Simulation summary

formula; symmetry; theory; remark; result; expt.
SiGe; P-6m2; PET-MAD-S 1.6 (machine-learned potential); -; "Voigt–Reuss–Hill shear modulus 49.24 GPa; VRH Young's modulus 121.7 GPa; single-crystal elastic constant C11 148.0 GPa; single-crystal elastic constant C12 49.96 GPa; single-crystal elastic constant C13 29.73 GPa; single-crystal elastic constant C33 175.4 GPa"; -
Sc₂SeTe₂; R-3m, #166; rev-vdW-DF2; -; "Voigt–Reuss–Hill shear modulus 20.44 GPa; VRH Young's modulus 50.59 GPa; single-crystal elastic constant C11 86.79 GPa; single-crystal elastic constant C12 20.39 GPa; single-crystal elastic constant C13 12.36 GPa"; -
In4Te2SeS; P3m1; PET-OMat-S+D3(BJ) (machine-learned potential); -; "Voigt–Reuss–Hill shear modulus 12.91 GPa; VRH Young's modulus 33.51 GPa; single-crystal elastic constant C11 56.37 GPa; single-crystal elastic constant C12 21.26 GPa; single-crystal elastic constant C13 14.42 GPa; single-crystal elastic constant C33 40.71 GPa"; -
Zr₂SrBaO₆; R3m, #160; rigid-ion Morse (force field); doubtful; "Voigt–Reuss–Hill shear modulus 102.7 GPa; VRH Young's modulus 259.0 GPa; single-crystal elastic constant C11 387.5 GPa; single-crystal elastic constant C12 77.59 GPa; single-crystal elastic constant C44 77.49 GPa; polycrystalline Poisson's ratio ν (Hill average) 0.261"; -
CuNiRu₂; R-3m, #166; PET-OMat-S (machine-learned potential); -; "Voigt–Reuss–Hill shear modulus 103.6 GPa; VRH Young's modulus 268.4 GPa; single-crystal elastic constant C11 392.4 GPa; single-crystal elastic constant C12 156.1 GPa; single-crystal elastic constant C13 126.5 GPa; single-crystal elastic constant C33 368.2 GPa"; -
AlGa₂P₃; I-4m2, #119; PET-MAD-S 1.6+D3(BJ) (machine-learned potential); -; "Voigt–Reuss–Hill shear modulus 49.30 GPa; VRH Young's modulus 123.1 GPa; single-crystal elastic constant C11 157.4 GPa; single-crystal elastic constant C12 27.71 GPa; single-crystal elastic constant C13 59.90 GPa; single-crystal elastic constant C33 126.3 GPa"; -
Sn₂SrPbO₆; P4/mmm, #123; MACE-MPA-0 (machine-learned potential); -; "Voigt–Reuss–Hill shear modulus 81.79 GPa; VRH Young's modulus 205.5 GPa; single-crystal elastic constant C11 260.8 GPa; single-crystal elastic constant C12 80.31 GPa; single-crystal elastic constant C13 80.13 GPa; single-crystal elastic constant C33 262.9 GPa"; -
Ti5ZrN6; P-3m1; PET-OMat-S (machine-learned potential); -; "Voigt–Reuss–Hill shear modulus 149.6 GPa; VRH Young's modulus 377.9 GPa; single-crystal elastic constant C11 453.8 GPa; single-crystal elastic constant C12 160.9 GPa; single-crystal elastic constant C13 180.0 GPa; single-crystal elastic constant C33 438.7 GPa"; -
ScCuOTe; Pmm2; MACE-MPA-0 (machine-learned potential); doubtful: it relaxed to a cell whose proportions differ from the given one's by over 8%; "Voigt–Reuss–Hill shear modulus 34.82 GPa; VRH Young's modulus 90.85 GPa; polycrystalline Poisson's ratio ν (Hill average) 0.304; longitudinal sound speed in the polycrystalline material 4.703 km s⁻¹; transverse wave speed cT in a polycrystalline solid 2.494 km s⁻¹; elastic Debye temperature θD 312.7 K"; -
cubic TiS2; Fd-3m; PBE+D3(BJ); -; "Voigt–Reuss–Hill shear modulus 33.95 GPa; VRH Young's modulus 84.72 GPa; single-crystal elastic constant C11 88.00 GPa; single-crystal elastic constant C12 39.93 GPa; single-crystal elastic constant C44 42.79 GPa; polycrystalline Poisson's ratio ν (Hill average) 0.248"; -
cubic SnCsBr₃; -; GGA-PBEsol; -; "Voigt–Reuss–Hill shear modulus 9.78 GPa; VRH Young's modulus 25.62 GPa; single-crystal elastic constant C11 53.05 GPa; single-crystal elastic constant C12 7.17 GPa; single-crystal elastic constant C44 5.06 GPa"; -
TaLuO₄; R-3m, #166; PET-OMat-S+D3(BJ) (machine-learned potential); -; "Voigt–Reuss–Hill shear modulus 117.7 GPa; VRH Young's modulus 303.6 GPa; single-crystal elastic constant C11 401.6 GPa; single-crystal elastic constant C12 151.4 GPa; single-crystal elastic constant C13 183.3 GPa; single-crystal elastic constant C33 331.3 GPa"; -
zincblende ZnTe; -; GGA-PBEsol; -; "Voigt–Reuss–Hill shear modulus 23.56 GPa; VRH Young's modulus 61.12 GPa; single-crystal elastic constant C11 71.06 GPa; single-crystal elastic constant C12 39.77 GPa; single-crystal elastic constant C44 31.00 GPa"; shear modulus 23.5 GPa, Young's modulus 61 GPa (literature aggregate value), C11 71.3 GPa (cubic), C12 42.3 GPa, C44 31.3 GPa (B3, single crystal, 295 K)
BiCaNa₃Se₄; P-43m, #215; SevenNet-l3i5 (machine-learned potential); -; "Voigt–Reuss–Hill shear modulus 6.59 GPa; VRH Young's modulus 18.30 GPa; single-crystal elastic constant C11 40.57 GPa; single-crystal elastic constant C12 20.75 GPa; single-crystal elastic constant C44 4.99 GPa; polycrystalline Poisson's ratio ν (Hill average) 0.389"; -
GeSi₇; I-42m, #121; LDA; -; "Voigt–Reuss–Hill shear modulus 60.36 GPa; VRH Young's modulus 147.9 GPa; single-crystal elastic constant C11 150.2 GPa; single-crystal elastic constant C12 59.34 GPa; single-crystal elastic constant C13 59.41 GPa"; -
TaLi₂SbN₄; C2/m, #12; MACE-MPA-0 (machine-learned potential); -; "Voigt–Reuss–Hill shear modulus 72.72 GPa; VRH Young's modulus 178.8 GPa; polycrystalline Poisson's ratio ν (Hill average) 0.229; longitudinal sound speed in the polycrystalline material 5.491 km s⁻¹; transverse wave speed cT in a polycrystalline solid 3.255 km s⁻¹; elastic Debye temperature θD 478.7 K"; -
TiHfCs₄Cl₁₂; R-3m, #166; PET-OMat-S (machine-learned potential); -; "Voigt–Reuss–Hill shear modulus 3.77 GPa; VRH Young's modulus 9.81 GPa; single-crystal elastic constant C11 13.46 GPa; single-crystal elastic constant C12 5.69 GPa; single-crystal elastic constant C13 5.35 GPa; single-crystal elastic constant C33 14.48 GPa"; -
MoTa₂CN₂; Amm2, #38; PET-OMat-S (machine-learned potential); -; "Voigt–Reuss–Hill shear modulus 162.9 GPa; VRH Young's modulus 414.8 GPa"; -
Pd₄GeSi; P-6, #174; PET-OMAD-S (machine-learned potential); -; "Voigt–Reuss–Hill shear modulus 50.58 GPa; VRH Young's modulus 138.5 GPa; single-crystal elastic constant C11 252.7 GPa; single-crystal elastic constant C12 160.8 GPa; single-crystal elastic constant C13 152.3 GPa; single-crystal elastic constant C33 182.9 GPa"; -
Ti; P6/mmm; CHGNet 0.3.0 (machine-learned potential); -; "Voigt–Reuss–Hill shear modulus 3.72 GPa; VRH Young's modulus 10.95 GPa; energy relative to hcp 31.42 meV atom⁻¹; polycrystalline Poisson's ratio ν (Hill average) 0.473; longitudinal sound speed in the polycrystalline material 3.965 km s⁻¹; transverse wave speed cT in a polycrystalline solid 0.902 km s⁻¹"; "shear modulus 60 GPa (polycrystal, resonant ultrasound), Young's modulus 152 GPa (polycrystal, resonant ultrasound); Ti (P63/mmc): longitudinal speed of sound 6070 m/s (298 K), transverse speed of sound 3.11 km/s (polycrystal, 293 K); Ti (hcp, P63/mmc): Poisson's ratio 0.321"
YSc3In3N7; I4mm; PET-OMat-S (machine-learned potential); -; "Voigt–Reuss–Hill shear modulus 108.9 GPa; VRH Young's modulus 268.6 GPa; single-crystal elastic constant C11 325.5 GPa; single-crystal elastic constant C12 61.71 GPa; single-crystal elastic constant C13 112.7 GPa; single-crystal elastic constant C33 283.5 GPa"; -
Ni₂GeSi; P2₁/m, #11; PET-OMat-S (machine-learned potential); -; "Voigt–Reuss–Hill shear modulus 55.37 GPa; VRH Young's modulus 147.4 GPa; polycrystalline Poisson's ratio ν (Hill average) 0.331; longitudinal sound speed in the polycrystalline material 5.591 km s⁻¹; transverse wave speed cT in a polycrystalline solid 2.808 km s⁻¹; elastic Debye temperature θD 399.8 K"; -
W2GeSiO8; Cmm2; PET-OMat-S (machine-learned potential); -; "Voigt–Reuss–Hill shear modulus 109.7 GPa; VRH Young's modulus 283.0 GPa; polycrystalline Poisson's ratio ν (Hill average) 0.289; longitudinal sound speed in the polycrystalline material 6.880 km s⁻¹; transverse wave speed cT in a polycrystalline solid 3.745 km s⁻¹; elastic Debye temperature θD 567.1 K"; -
NbTaN₂; P3m1, #156; PET-MAD-S 1.6 (machine-learned potential); -; "Voigt–Reuss–Hill shear modulus 62.36 GPa; VRH Young's modulus 172.1 GPa; single-crystal elastic constant C11 288.3 GPa; single-crystal elastic constant C12 194.2 GPa; single-crystal elastic constant C13 163.8 GPa; single-crystal elastic constant C33 618.8 GPa"; -